When monoclinic GeSiO4(001) (P2/c, monoclinic) (t_film = 4.7 Å) is calculated with HSE06@PBE, the ionization energy is 9.07 eV.
When rhombohedral Hg2STe(11-20) (R3m, rhombohedral) (t_film = 6.6 Å) is calculated with LDA, the ionization energy is 5.44 eV.
We ran GGA-PBE on tetragonal CaSrO4(100) (I422, tetragonal) (t_film = 12.1 Å) and found that its ionization energy is 3.72 eV.
We ran HSEsol on the (11-20) surface of 2H-CuGaO2 (P63/mmc) (7.4 Å film) and found that its ionization energy is 5.72 eV.
We ran GGA-PBE on the (10-10) surface of 4H-SiC (P63mc) (5.4 Å film, hydrogen-capped) and found that its ionization energy is 5.11 eV.
When the neutral point defect S_Sn (next to 4 S and 2 Se) in a sheet of Sn2SeS3 (36-atom supercell) is calculated with GGA-PBE, the ionization energy is 6.51 eV.
We ran PBEsol+D3(BJ) on the (110) face of orthorhombic tridymite (silica) (C2221, orthorhombic) (t_film = 4.4 Å) and found that its ionization energy is 8.40 eV. In the lab, SiO2 (amorphous) shows an ionisation energy of 9.4 eV.
When rhombohedral NbSiC2(11-20) (R3m, rhombohedral) (t_film = 6.4 Å) is calculated with GGA-PBE, the ionization energy is 4.09 eV.
When a sheet of rhombohedral Ga2TeSe (R3m, rhombohedral) (2 layers thick) is calculated with LDA (remark: doubtful), the ionization energy is 5.44 eV.
We ran GGA-PBE on hexagonal lanthanum oxide(0001) (t_film = 12.1 Å) and found that its ionization energy is 5.47 eV.
We ran LDA on a sheet of orthorhombic germanium selenide (3 layers thick) and found that its ionization energy is 4.47 eV. Experimentally, GeSe (orthorhombic (GeS-type, Pnma)) has an ionisation energy of 5.47 eV (photoemission).
We ran HSE06@PBE on the (110) surface of CsTlClI (P4mm) (10.3 Å film) and found that its ionization energy is 5.43 eV.
When rock-salt lithium bromide(001) (Fm-3m, cubic) (t_film = 10.8 Å) is calculated with HSE06@PBE, the ionization energy is 7.40 eV.
We ran GGA-PBE on the (11-20) face of hexagonal ZnTe (zinc telluride) (P6422, hexagonal) (t_film = 7.8 Å) and found that its ionization energy is 4.35 eV. Experiment gives ZnTe (cubic) an ionisation energy of 5.76 eV (298 K, photoelectric threshold).
We ran PBEsol+D3(BJ) on ilmenite-type zinc metastannate(0001) (t_film = 4.7 Å) and found that its ionization energy is 6.64 eV.
When the point defect Te_Se in a sheet of InGaSSe (substitution level 1/9) is calculated with GGA-PBE (remark: doubtful), the ionization energy is 5.90 eV.